- ScNi4Cu (F-43m): HSE06 hybrid DFT (remark: without LO-TO splitting) highest zone-center phonon 388 cm-1
- Ba$_{3}$O$_{9}$Sc$_{4}$ (R-3, No. 148): evGW@r2SCAN calculated smallest direct gap 5.900 eV
- AlIn$_{2}$N$_{4}$Sc (Cmmm, No. 65), uniaxial strain ε = -2% along [001]: DFT-LDA energy relative to the unstrained cell 5.076 meV/atom, uniaxial stress, positive in tension -7.287 GPa
- CaCuGe$_{2}$Pd (I-4m2, No. 119): GGA-PBEsol lowest optical phonon at the zone centre (negative if imaginary) 53.67 cm⁻¹, resistivity from phonons at 300 K (in the basal plane) 23.99 μΩ cm, resistivity from phonons at 300 K (along c) 14.63 μΩ cm, electron-phonon coupling constant λ 0.542, electrons' mean free path at 300 K 6.060 nm
- AsBeLi (P6$_{3}$mc, No. 186): PBEsol+D3(BJ) calculated smallest direct gap 1.668 eV
- LiNaRb$_{2}$Te$_{2}$ (P-4m2, No. 115): WC electron effective mass 0.22 m_e
- CdS$_{2}$SeZn$_{2}$ (Cmc2$_{1}$, No. 36): M06 calculated band gap 3.2 eV
- As$_{2}$MoTa (Imm2, No. 44), -1% equibiaxial strain in (100): SCAN+rVV10 density of states within about 0.2 eV of the Fermi level 0.330 states/eV per atom, mean Fermi velocity 5.150 10⁵ m/s, energy relative to the unstrained cell 3.408 meV/atom, mean in-plane stress, positive in tension -3.280 GPa
- Ba$_{4}$S$_{2}$SeTe (Pmmm, No. 47), uniaxial strain ε = +1% along [001]: r2SCAN meta-GGA static dielectric constant 17
- Ag$_{2}$CuW (I4/mmm, No. 139), constrained to the WRh$_{2}$Cu lattice: HSE06 hybrid DFT density of states within about 0.2 eV of the Fermi level 0.478 states/eV per atom, mean Fermi velocity 4.577 10⁵ m/s
- CuInO$_{3}$SSr$_{2}$ (P4/nmm, No. 129), +1.6% equibiaxial strain in (001): HSE06 hybrid DFT calculated band gap 1.9 eV [observed: unstrained CuInO3SSr2 (P4/nmm): band gap = 2.29 eV (powder, diffuse reflectance)]
- AgAuZr$_{2}$ (P4/mmm, No. 123): r2SCAN meta-GGA resistivity times mean free path, ρλ (in the basal plane) 5.913 10⁻¹⁶ Ω m², resistivity times mean free path, ρλ (along c) 8.759 10⁻¹⁶ Ω m²
- Ag$_{3}$Au$_{3}$NbS$_{8}$Ta (C222, No. 21): r2SCAN meta-GGA mean electronic relative permittivity 5.467, long-wavelength refractive index (mean over directions) 2.338
- Ti3V2WRh3Ga3 (Imm2): MACE-MPA-0 (machine-learned potential) transverse speed of sound in a polycrystal 3.094 km/s, elastic Debye temperature 423.2 K
- BaPtSe6 (P-1): PBE0-1/3 calculated smallest direct gap 2.969 eV
- AgCu (Fd-3m, No. 227): r2SCAN meta-GGA (remark: doubtful) density of states within about 0.2 eV of the Fermi level 0.296 states/eV per atom
- C$_{5}$SiV$_{4}$W$_{2}$ (P3m1, No. 156): r2SCAN+SOC volume 10 Å³/atom
- GaAl3PAs3 (Cm): r2SCAN meta-GGA density 3.794 g/cm³, mean distance to the nearest neighbour 2.415 Å, lattice constant a 13.19 Å, lattice constant b 3.978 Å, lattice constant c 6.887 Å, β of the conventional cell 100.1 °
- BiO$_{2}$Y$_{2}$ (I4/mmm, No. 139), uniaxial strain ε = +1.5% along [100]: r2SCAN+SOC density of states within about 0.2 eV of the Fermi level 0.129 states/eV per atom, uniaxial stress, positive in tension 0.959 GPa
- CuCrSe2 (R3m), at 10 GPa: r2SCAN meta-GGA volume 17 Å³/atom [observed: CuCrSe2 (R3m) at ambient pressure: volume = 18.89 Å³/atom (diffraction)]
- GaInSe$_{6}$Zn$_{3}$ (R3m, No. 160): MACE-MPA-0 (machine-learned potential) (remark: without LO-TO splitting) highest zone-center phonon 244 cm-1
- Au$_{2}$BiIn (P1, No. 1): r2SCAN meta-GGA (remark: doubtful: the cell's symmetry or starting geometry may have kept it from a lower structure) density of states within about 0.4 eV of the Fermi level 0.373 states/eV per atom, highest zone-centre vibration of the computed cell 116.2 cm⁻¹
- WNb5 (C2/m): PET-OMat-S (machine-learned potential) formation energy 0.0 eV/atom
- La2AsSb (P4/mmm): r2SCAN+rVV10 density of states within about 0.2 eV of the Fermi level 0.062 states/eV per atom